{"compound": "NiPd5", "space_group": "P-3m1, no. 164", "method": "r2SCAN", "average volume per atom [Å³ per atom]": 14}
{"compound": "Th8SbAs3O4N4", "space_group": "P3m1, no. 156", "method": "r²SCAN+rVV10", "average volume per atom [Å³ per atom]": 20}
{"compound": "AlSbO3S", "space_group": "P-1, no. 2", "method": "r²SCAN+rVV10", "average volume per atom [Å³ per atom]": 17}
{"compound": "Hf2CO2", "space_group": "P21/m", "method": "r²SCAN+rVV10", "average volume per atom [Å³ per atom]": 12}
{"compound": "GaAlGeO5", "space_group": "P-1", "system": "no spin", "method": "r²SCAN+U", "average volume per atom [Å³ per atom]": 10}
{"compound": "Mn3Rh4Ge", "space_group": "Im-3m, no. 229", "method": "r²SCAN+rVV10", "average volume per atom [Å³ per atom]": 14}
{"compound": "Hf3TiN5", "space_group": "Cmcm", "method": "r2SCAN", "average volume per atom [Å³ per atom]": 11}
{"compound": "Nb5Ru4B", "space_group": "P21/m, no. 11", "method": "r2SCAN", "average volume per atom [Å³ per atom]": 15}
{"compound": "CuPd2Te2", "space_group": "C2", "method": "r²SCAN+rVV10", "average volume per atom [Å³ per atom]": 21}
{"compound": "GaTi3O6", "space_group": "P-1", "method": "r²SCAN+U", "average volume per atom [Å³ per atom]": 12}
{"compound": "W4MnB4", "space_group": "Immm, no. 71", "method": "r2SCAN", "average volume per atom [Å³ per atom]": 11}
{"compound": "Er2Al3N5", "space_group": "Cmc21, no. 36", "method": "r2SCAN", "average volume per atom [Å³ per atom]": 12}
{"compound": "Ga2AlAs3", "space_group": "Imm2", "method": "r2SCAN", "average volume per atom [Å³ per atom]": 23}
{"compound": "Mg2FeCoGe2", "space_group": "P-4m2, no. 115", "method": "r2SCAN", "average volume per atom [Å³ per atom]": 16}
{"compound": "Sr2GaTaO6", "space_group": "I4/m, no. 87", "method": "r2SCAN", "average volume per atom [Å³ per atom]": 12, "expt.": "volume 12.27 Å³/atom (298 K, diffraction)"}
{"compound": "GeV2O7", "space_group": "R-3c, no. 167", "method": "r2SCAN", "average volume per atom [Å³ per atom]": 15}
{"compound": "MnSnS2", "space_group": "Pmn21, no. 31", "method": "r²SCAN+rVV10", "average volume per atom [Å³ per atom]": 23}
{"compound": "TiRuO4", "space_group": "P21/c, no. 14", "method": "r2SCAN", "average volume per atom [Å³ per atom]": 10}
{"compound": "Ag12Au4Te7Se", "space_group": "R3, no. 146", "method": "r2SCAN", "average volume per atom [Å³ per atom]": 24}
{"compound": "RuIrSe4", "space_group": "Pmn21, no. 31", "method": "r²SCAN+rVV10", "average volume per atom [Å³ per atom]": 19}
{"compound": "BaPdSc2O6", "space_group": "Cmcm", "method": "r²SCAN+rVV10", "average volume per atom [Å³ per atom]": 14}
{"compound": "Hf6V2Ge", "space_group": "P-6m2, no. 187", "method": "r2SCAN", "average volume per atom [Å³ per atom]": 20}
{"compound": "CoO", "space_group": "P63/mmc, no. 194", "method": "r²SCAN+U", "average volume per atom [Å³ per atom]": 10, "expt.": "CoO (Fm-3m): volume 9.68 Å³/atom (diffraction)"}
{"compound": "CsCuFe2Se3S", "space_group": "Imm2", "method": "r2SCAN", "average volume per atom [Å³ per atom]": 24}